In experiments on Fe1 Pr1 Si2 (Cmcm), the volume is 17.55 Å³/atom (diffraction). According to r2SCAN meta-GGA, monoclinic Fe1 Pr1 Si2 [P21/m] has a cell volume per atom of 18 Å³/atom.
In the lab, TiPt (Pm-3m) shows a volume of 16.26 Å³/atom (diffraction). According to r2SCAN+rVV10, alpha-TiPt has a cell volume per atom of 15 Å³/atom.
According to r2SCAN meta-GGA, orthorhombic Ag3 Br2 I1 [Immm] has a cell volume per atom of 26 Å³/atom.
At the r2SCAN+rVV10 level, monoclinic Bi2 Ca4 Te1 [Cc] shows a cell volume per atom of 31 Å³/atom.
According to r2SCAN meta-GGA, hexagonal Hf5 Pt19 [P-62m] has a cell volume per atom of 16 Å³/atom.
According to r2SCAN+rVV10, BSe [R-3m] has a cell volume per atom of 16 Å³/atom.
When Re1 S1 Te1 (F-43m) is measured, the volume is 21.11 Å³/atom (296 K, diffraction). According to r2SCAN meta-GGA, cubic Re1 S1 Te1 [F-43m] has a cell volume per atom of 22 Å³/atom.
In experiments on NdSBr (P21/c), the volume is 27.81 Å³/atom (diffraction). According to r2SCAN meta-GGA, NdSBr [P21/c] has a cell volume per atom of 29 Å³/atom.
According to r2SCAN meta-GGA, rocksalt ErP has a cell volume per atom of 22 Å³/atom.
According to vdW-DF3-opt2, orthorhombic La1 Te3 [Cmcm] has a cell volume per atom of 32 Å³/atom.
At the r2SCAN meta-GGA level, orthorhombic Ir2 Ni6 P1 Pa2 [Amm2] shows a cell volume per atom of 14 Å³/atom.
At the r2SCAN meta-GGA level, Na4CaMoO6 [Fddd] shows a cell volume per atom of 12 Å³/atom.
At the r2SCAN meta-GGA level, tetragonal Er2 Ni2 Sc1 [I4/mmm] shows a cell volume per atom of 20 Å³/atom.
According to r2SCAN meta-GGA, monoclinic Fe1 Ni2 Se4 [C2/m] has a cell volume per atom of 18 Å³/atom.
According to r2SCAN+rVV10, monoclinic Cl3 Li1 Mg1 [P21/m] has a cell volume per atom of 20 Å³/atom.
At the r2SCAN meta-GGA level, orthorhombic N1 O1 P1 [P2221] shows a cell volume per atom of 13 Å³/atom.
According to r2SCAN meta-GGA, orthorhombic Hf1 S1 Te1 [Pnma] has a cell volume per atom of 29 Å³/atom.
According to r2SCAN meta-GGA, tetragonal Cu1 Mg2 Sb2 [I-42d] has a cell volume per atom of 22 Å³/atom.
According to DFT (PBE), CaAc3 [Pm-3m] has a cell volume per atom of 44 Å³/atom.
According to r2SCAN meta-GGA, trigonal Ni1 Pt7 V1 [P312] has a cell volume per atom of 15 Å³/atom.
According to r2SCAN meta-GGA, LaNiH4 [Cmcm] has a cell volume per atom of 10 Å³/atom.
According to r2SCAN meta-GGA, L10 FePd has a cell volume per atom of 14 Å³/atom.
At the r2SCAN meta-GGA level, Ni3Bi2As2 [P-3m1] shows a cell volume per atom of 19 Å³/atom.
According to r2SCAN meta-GGA, tetragonal Cu2 Sn2 Th1 [P4/nmm] has a cell volume per atom of 21 Å³/atom.
Experiment gives Ca1 Cu1 Sb1 (P63/mmc) a volume of 23.29 Å³/atom (diffraction). At the r2SCAN meta-GGA level, tetragonal Ca1 Cu1 Sb1 [P4/nmm] shows a cell volume per atom of 23 Å³/atom.
At the r2SCAN+rVV10 level, orthorhombic Cl2 Mn1 [Pmmn] shows a cell volume per atom of 23 Å³/atom.
At the r2SCAN meta-GGA level, tetragonal Ge5 Hf4 Sb3 [P4mm] shows a cell volume per atom of 20 Å³/atom.
Experiment gives CsSnI3 (Pnma) a volume of 43.59 Å³/atom (300 K, diffraction). At the r2SCAN+rVV10 level, CsSnI3 [Cmcm] shows a cell volume per atom of 44 Å³/atom.
At the r2SCAN meta-GGA level, orthorhombic Cu16 H1 Hf8 Si16 [Pmm2] (ISPIN = 1) shows a cell volume per atom of 14 Å³/atom.
At the r2SCAN meta-GGA level, cubic N12 Si11 [I-43m] shows a cell volume per atom of 12 Å³/atom.
According to r2SCAN+rVV10, rhombohedral As2 Au3 K3 [R-3m] has a cell volume per atom of 27 Å³/atom.
At the r2SCAN meta-GGA level, trigonal Al1 F6 Li1 Zn1 [P312] shows a cell volume per atom of 11 Å³/atom.